Calculated properties

Measurements on Au (Fm-3m) at ambient pressure find a volume of 16.96 Å³/atom (diffraction). With EAM (force field), we obtain for face-centered cubic gold (at 4.5 GPa) an atomic volume of 16.6 A^3/atom.